Simulation summary

hybrid DFT (HSE06) run on RbSb [P2₁/c, #14], substitutional Bi on the Sb site (8-fold site), site fraction 1/16 finished: calculated maximum bandgap in the neighbourhood of the Fermi energy = 1.133 eV, calculated energy gap between occupied and unoccupied states = 1.133 eV; vs experiment: undoped RbSb (phase not stated): band gap = 0.88 eV
hybrid DFT (HSE06) run on Si₆C₅Ge [C222, #21] finished: calculated maximum bandgap in the neighbourhood of the Fermi energy = 0.851 eV, calculated energy gap between occupied and unoccupied states = 0.851 eV
HSE06+D3(BJ) run on HfSn4Se10 [P-3m1] finished: calculated maximum bandgap in the neighbourhood of the Fermi energy = 1.226 eV, calculated energy gap between occupied and unoccupied states = 1.226 eV
hybrid DFT (HSE06) run on Rb₂NaScBr₆ [I4/m, #87] finished: calculated maximum bandgap in the neighbourhood of the Fermi energy = 4.683 eV, calculated energy gap between occupied and unoccupied states = 4.683 eV
DSH run on MnSe [I-4m2], Fe substituting for Mn, 1 in 16 (remark: doubtful) finished: calculated maximum bandgap in the neighbourhood of the Fermi energy = 3.563 eV; vs experiment: undoped MnSe (NaCl type, Fm-3m): band gap = 2.5 eV
hybrid DFT (HSE06) run on palladium dichloride (PdCl₂), ultrathin sheet finished: calculated maximum bandgap in the neighbourhood of the Fermi energy = 2.579 eV, calculated energy gap between occupied and unoccupied states = 2.579 eV
r²SCAN0 run on GaPO2S2 [P1], Sb substituting for S (site 1 of 2), 1 in 12 finished: calculated maximum bandgap in the neighbourhood of the Fermi energy = 2.859 eV, calculated energy gap between occupied and unoccupied states = 2.859 eV, total magnetization of the cell = 1 μB, maximum local spin moment = 0.568 μB
DFT (r2SCAN) run on LiH₂N, ultrathin sheet finished: calculated maximum bandgap in the neighbourhood of the Fermi energy = 3.501 eV, calculated energy gap between occupied and unoccupied states = 3.501 eV
hybrid DFT (HSE06) run on RbZn₄P₃ [R3̄m, #166], neutral O interstitial, 32-atom supercell finished: calculated maximum bandgap in the neighbourhood of the Fermi energy = 1.269 eV, calculated energy gap between occupied and unoccupied states = 1.269 eV
HISS run on 1T-SnSe2 [P-3m1], Hf substituting for Sn, 11.1% Hf finished: calculated maximum bandgap in the neighbourhood of the Fermi energy = 1.481 eV, calculated energy gap between occupied and unoccupied states = 1.481 eV; vs experiment: undoped SnSe2 (P-3m1): band gap = 1.31 eV (indirect absorption edge at 5-300 K)
DFT (LDA) run on In₂GaSe₂S [P3m1, #156], substitutional Br on the Se site (site 2 of 4), site fraction 1/16 (remark: doubtful: the moment doesn't fit the electron count, so bands are partly filled on this k-mesh) finished: calculated maximum bandgap in the neighbourhood of the Fermi energy = 0.229 eV, calculated energy gap between occupied and unoccupied states = 0.000 eV
hybrid DFT (HSE06) run on cesium hexachlorostannate(IV) (Cs₂SnCl₆) [P3̄m1, #164], neutral Sn self-interstitial, 27-atom supercell finished: calculated maximum bandgap in the neighbourhood of the Fermi energy = 2.802 eV, calculated energy gap between occupied and unoccupied states = 2.802 eV; vs experiment: undoped Cs2SnCl6 (cubic vacancy-ordered double perovskite, Fm-3m): optical gap = 3.97 eV (powder, UV-visible reflectance/absorption)
DFT (r2SCAN) run on ordered Ga₀.₅Al₀.₅P₀.₅Sb₀.₅ [Pm, #6] finished: calculated maximum bandgap in the neighbourhood of the Fermi energy = 0.673 eV, calculated energy gap between occupied and unoccupied states = 0.673 eV
hybrid DFT (HSE06) run on y-YDS, substitutional Sb on the Si site (site 1 of 2), site fraction 1/8 finished: calculated maximum bandgap in the neighbourhood of the Fermi energy = 2.880 eV, calculated energy gap between occupied and unoccupied states = 2.074 eV, total magnetization of the cell = 1 μB, maximum local spin moment = 0.171 μB
hybrid DFT (HSE06) run on ordered GeSe₀.₄Te₀.₆ [Cm, #8] finished: calculated maximum bandgap in the neighbourhood of the Fermi energy = 0.797 eV, calculated energy gap between occupied and unoccupied states = 0.797 eV
RS-DDH run on wurtzite-stannite MgCu₂SiSe₄, substitutional Mn on the Cu site, site fraction 1/8 (remark: doubtful: the moment doesn't fit the electron count, so bands are partly filled on this k-mesh) finished: calculated maximum bandgap in the neighbourhood of the Fermi energy = 1.542 eV, calculated energy gap between occupied and unoccupied states = 0.000 eV, total magnetization of the cell = 4.25 μB, maximum local spin moment = 4.226 μB
DFT-PBEsol run on MgAg₂SnS₄ [P4̄2m, #111], substitutional Pb on the Ag site, site fraction 1/8 finished: calculated maximum bandgap in the neighbourhood of the Fermi energy = 0.297 eV, calculated energy gap between occupied and unoccupied states = 0.000 eV
hybrid DFT (HSE06) run on NaAu₃TiTe₄ [P4̄3m, #215], substitutional Se on the Te site, 12.5% Se doping finished: calculated maximum bandgap in the neighbourhood of the Fermi energy = 1.236 eV, calculated energy gap between occupied and unoccupied states = 1.236 eV
r²SCAN0 run on ordered Hf₀.₅Ti₀.₅SiO₄ [Cm, #8] finished: calculated maximum bandgap in the neighbourhood of the Fermi energy = 5.380 eV, calculated energy gap between occupied and unoccupied states = 5.380 eV
hybrid DFT (HSE06) run on CsKCl2F2 [I4mm], Ba substituting for Cs, 1 in 5 finished: calculated maximum bandgap in the neighbourhood of the Fermi energy = 2.473 eV, calculated energy gap between occupied and unoccupied states = 2.473 eV, total magnetization of the cell = 1 μB, maximum local spin moment = 0.458 μB
DD-RSH-CAM run on anatase (titania), substitutional P on the Ti site, site fraction 1/10 (remark: doubtful: the moment doesn't fit the electron count, so bands are partly filled on this k-mesh) finished: calculated maximum bandgap in the neighbourhood of the Fermi energy = 3.658 eV, calculated energy gap between occupied and unoccupied states = 0.000 eV, total magnetization of the cell = 0.750 μB, maximum local spin moment = 0.246 μB; vs experiment: undoped TiO2 (anatase, I41/amd): band gap = 3.2 eV (bulk value)
hybrid DFT (HSE06) run on vesignieite BaH₂Cu₃V₂O₁₀ [C2/m, #12], substitutional S on the O site (site 1 of 4), site fraction 1/20 (remark: not the ground state; doubtful) finished: calculated maximum bandgap in the neighbourhood of the Fermi energy = 2.225 eV, calculated energy gap between occupied and unoccupied states = 2.225 eV, total magnetization of the cell = 2 μB, maximum local spin moment = 0.735 μB
hybrid DFT (HSE06) run on AcCd2BiO6 [R3], Ga substituting for Cd (site 2 of 2), 1 in 6 finished: calculated maximum bandgap in the neighbourhood of the Fermi energy = 1.800 eV, calculated energy gap between occupied and unoccupied states = 0.000 eV
r²SCAN+D3(BJ)-ATM+SOC run on ordered In₀.₅Al₀.₅P₀.₅As₀.₅ [P4̄m2, #115], neutral antisite Al on the As sublattice, 32-atom supercell (remark: doubtful) finished: calculated maximum bandgap in the neighbourhood of the Fermi energy = 0.608 eV
HSEsol run on ordered Sn₀.₇₅Ge₀.₂₅O₂ [Immm, #71], neutral antisite Ge on the Sn sublattice (site 1 of 2), 24-atom supercell finished: calculated maximum bandgap in the neighbourhood of the Fermi energy = 2.294 eV, calculated energy gap between occupied and unoccupied states = 2.294 eV
hybrid DFT (HSE06) run on Al₆P₂As₃Sb [Pm, #6], substitutional S on the P site (site 2 of 2), site fraction 1/8 finished: calculated maximum bandgap in the neighbourhood of the Fermi energy = 1.132 eV, calculated energy gap between occupied and unoccupied states = 0.000 eV
DFT-PBEsol run on LuScCu₂O₂Se₂ [P4mm, #99], substitutional Sr on the Lu site, site fraction 1/4 finished: calculated maximum bandgap in the neighbourhood of the Fermi energy = 1.104 eV, calculated energy gap between occupied and unoccupied states = 0.000 eV
r²SCAN+D3(BJ) run on ordered GaSe₀.₅S₀.₅ [P6̄m2, #187], substitutional Hg on the Ga site (site 2 of 4), site fraction 1/24 finished: calculated maximum bandgap in the neighbourhood of the Fermi energy = 1.048 eV, calculated energy gap between occupied and unoccupied states = 0.000 eV
HISS run on Ca2Sb2O7 [Imma], P substituting for O (2-fold site), 1 in 28 finished: calculated maximum bandgap in the neighbourhood of the Fermi energy = 2.274 eV, calculated energy gap between occupied and unoccupied states = 2.274 eV, total magnetization of the cell = 1 μB, maximum local spin moment = 0.515 μB; vs experiment: undoped Ca2Sb2O7 (Imma): band gap = 4.02 eV
vdW-DF2 run on CsPbCO₃F [P6̄m2, #187] finished: calculated maximum bandgap in the neighbourhood of the Fermi energy = 3.541 eV, calculated energy gap between occupied and unoccupied states = 3.541 eV; vs experiment: band gap = 4.1 eV (experimental value quoted from Tran et al. 2014)
hybrid DFT (HSE06) run on LaAsP [P2₁/c, #14] finished: calculated maximum bandgap in the neighbourhood of the Fermi energy = 0.365 eV, calculated energy gap between occupied and unoccupied states = 0.365 eV
WC run on LuVO4 [C2/c], Pt substituting for Lu, 1 in 4 (remark: doubtful) finished: calculated maximum bandgap in the neighbourhood of the Fermi energy = 0.830 eV; vs experiment: undoped LuVO4 (I41/amd): band gap = 3.79 eV (normal-incidence reflectance maximum)